DFT results

According to r2SCAN+rVV10, magnesium dibromide [P-3m1] has a V/N of 26 Å3/atom. At the r2SCAN+U level, CrWO4 [Cmmm] (temperature: 300) shows a Γ_4ph/Γ_total of heat-carrying phonons at 300 K (r2SCAN+U, BTE) of 3.0 % and a MFP above which phonons contribute half of κL at 300 K from the Boltzmann transport equation with r²SCAN+U of 72.8 nm. At the Boltzmann equation in the hybrid HSE06 level, Be2ZnO3 [Imm2] (temperature: 300) shows an orientationally averaged κph at T = 300 K from the BTE with HSE06 force constants of 42.10 W m-1 K-1, a lattice contribution to the thermal conductivity at 300 K, minimized over direction (Boltzmann equation, HSE06 hybrid functional) of 36.41 W m-1 K-1, a HSE06 Boltzmann-transport lattice thermal conductivity anisotropy (highest/lowest direction) at 300 K of 1.44, a mean ratio of phonon linewidth to phonon frequency at 300 K from the Boltzmann equation with HSE06 force constants of 0.72 % and a wave-like tunneling fraction of κL at 300 K from the Boltzmann transport equation with HSE06 of 0.65 %. At the r2SCAN+rVV10 level, Ge3Se2S [P-3m1] shows a shear modulus of elasticity of 21 GPa and a Young's modulus (Y) of 52 GPa. At the DFT (r2SCAN) level, zirconium monophosphide [Fm-3m] shows a heat of formation of -1.5 eV atom⁻¹. According to full matrix elements in PBEsol, on HSE06's bands, CdBe5Se6 [P-4m2] (carriers: holes) has a full-matrix-element hole mobility of 55 cm² V⁻¹ s⁻¹. At the r2SCAN+rVV10 level, PtTe3 [R-3m] shows a calculated density of 9.32 g/cm3, an E_compound − E_competing phases of 131 meV atom⁻¹, an E_coh per atom of 3.60 eV atom⁻¹ and a N(EF) of 0.58 per eV per atom. According to hybrid DFT (HSE06), V2ZnMg2O8 [P2_1] has a heat of formation of -2.5 eV atom⁻¹. According to r2SCAN with independent particles and HSE06's gap, NbZn2LaN4 [I-42m] has a polarization-dependent absorption edge shift of 0.05 eV, an ion-clamped dielectric constant within the independent-particle approximation (IPA) of 7.09, a photovoltaic efficiency limit for an absorber thickness of 500 nm of 0.7 % and an absorption coefficient at 589 nm of 0.00 per μm. Experimentally, MoTe2 (P63/mmc) has a volume of 24.96 Å³/atom (diffraction). At the vdW-DF-cx level, β-molybdenum(IV) telluride shows a V/N of 25 Å3/atom. At the DD-RSH-CAM with spin-orbit coupling level, NaCuAl2Te4 [I-4] shows a calculated bandgap energy of 2.6 eV. According to DFT (r2SCAN), the Be2MgO3 (100) surface [Imm2] has an ionization potential (IP) of 6.2 eV. In experiments on BeO (P63mc), the thermal conductivity is 272 W/(m K) (ceramic, 300 K, 2% porosity). According to Boltzmann equation in the hybrid HSE06, wurtzite beryllium monoxide (temperature: 300) has an orientationally averaged κph at T = 300 K from the BTE with HSE06 force constants of 389.00 W m-1 K-1, a lattice contribution to the thermal conductivity at 300 K, minimized over direction (Boltzmann equation, HSE06 hybrid functional) of 382.53 W m-1 K-1, a HSE06 Boltzmann-transport lattice thermal conductivity anisotropy (highest/lowest direction) at 300 K of 1.03, a mean ratio of phonon linewidth to phonon frequency at 300 K from the Boltzmann equation with HSE06 force constants of 0.17 % and a wave-like tunneling fraction of κL at 300 K from the Boltzmann transport equation with HSE06 of 0.02 %. At the DFT (r2SCAN) level, Au2Cr3Hf4Si3O24 [P1] shows a calculated bandgap energy of 0.8 eV. At the DFT (r2SCAN) level, the (111) surface of Sr4Ta3VO12 [C2/m] shows a specific surface energy of 1.1 J/m2. According to hybrid DFT (HSE06), Y2CS [R-3m] has a calculated bandgap energy of 0.4 eV. According to DFT (r2SCAN), Ir4OsNiLi2 [Pmm2] has an incompressibility of 240 GPa. At the r2SCAN+rVV10 level, ZnSnO2 [Pca21] shows a calculated density of 5.71 g/cm3, an E_compound − E_competing phases of 35 meV atom⁻¹ and an E_coh per atom of 4.24 eV atom⁻¹. According to hybrid DFT (HSE06), CoPaGe [F-43m] has a calculated Eg (direct) of 1.49 eV. According to r2SCAN, of the electrons alone, at long wavelengths, Be2NaK3F8 [P-3m1] has a double refraction of 0.007 and a refraction index of 1.375. At the DFT (r2SCAN) level, WTaSrNaO6 [P4mm] shows an incompressibility of 212 GPa. According to r2SCAN+rVV10, Sb2Te [P-3m1] has a ratio of the second-largest to the largest principal plasma energy of 1, a solar-weighted absorptance of a planar surface of 36 %, a visible light transmittance of a film 10 nm thick of 8 %, a plasmonic FOM (−Re ε/Im ε) at 633 nm of 0.11, a 633 nm reflectivity of 71 % and a polarised reflectance contrast ΔR at 633 nm of 4 points. At the r2SCAN+D4 level, TaSi2P4 [R3m] shows a magnetic moment of 0.0 Bohr magnetons per atom. At the r2SCAN+rVV10 level, Ba12Rh5Ag [C2/m] shows a shear modulus of elasticity of 5 GPa and a Young's modulus (Y) of 14 GPa. Experiment gives Rh2P (Fm-3m) a band gap of 0 eV (C1, a metal, no gap). According to DFT (r2SCAN), Rh2P [Fm-3m] has a calculated bandgap energy of 0.0 eV. At the DFT (r2SCAN) level, Ba3SiO [I4/mcm] shows a heat of formation of -1.4 eV atom⁻¹. According to at 0 K, r2SCAN, Ba3Al8SnTe16 [C2] has a largest clamped electro-optic coefficient of 21.24 pm/V, a maximum clamped electro-optic figure of merit n³r of 350.8 pm/V and a highest ratio of constant-strain n³r to relative permittivity along the field of 17.86 pm/V. According to r2SCAN+rVV10, CdTl2SiS4 [I-42m] has a shear modulus of elasticity of 14 GPa and a Young's modulus (Y) of 38 GPa. At the r2SCAN+rVV10 with the gap of HSE06, with independent particles level, MgGe3N4 [P2_12_12_1] shows a thin-film extinction coefficient (k) at λ = 193 nm of 1.11 and a 193 nm refractive index (RI) of the film of 2.59. At the DFT (r2SCAN) level, Be3Au4 [I4/mmm] shows a calculated density of 14.31 g/cm3, an E_compound − E_competing phases of 6 meV atom⁻¹, an E_coh per atom of 3.70 eV atom⁻¹ and a N(EF) of 0.21 per eV per atom. According to DFT (r2SCAN), WNbCsO6 [Cc] has a maximum thickness-mode coupling k_t² for longitudinal bulk acoustic waves of 31.8 %, a d33,max of 62.6 pC/N, a maximum longitudinal piezoelectric stress coefficient of 5.00 C m⁻², a maximum effective transverse piezoelectric coefficient e31,f of 5.57 C m⁻², a highest longitudinal piezoelectric g constant of 74.7 mV m/N and a largest ratio of the squared effective piezoelectric coefficient e31,f to the absolute permittivity of 51.4 GPa. According to Boltzmann equation in PET-MAD, on a structure that the potential relaxed and DFT didn't, Al2CaSi2As2 [R-3m] (temperature: 300) has a fractional contribution of the wave-like channel to κph at T = 300 K from the BTE using a machine-learning potential (MLP) of 1.15 %, a fractional four-phonon scattering rate Γ4/Γ_tot of heat-carrying phonons at 300 K from the Boltzmann transport equation (BTE) using an ML interatomic potential of 8.0 %, a phonon MFP at 50% of cumulative κL at 300 K from the Boltzmann transport equation with an MLIP of 48.8 nm, a phonon thermal conductivity along a at 300 K from the BTE with MLIP force constants of 20.19 W m-1 K-1, a MLIP-based phonon thermal conductivity in the b direction at 300 K from Boltzmann transport theory of 20.19 W m-1 K-1 and a phonon thermal conductivity along the c axis at 300 K from the BTE with an ML potential of 12.07 W m-1 K-1.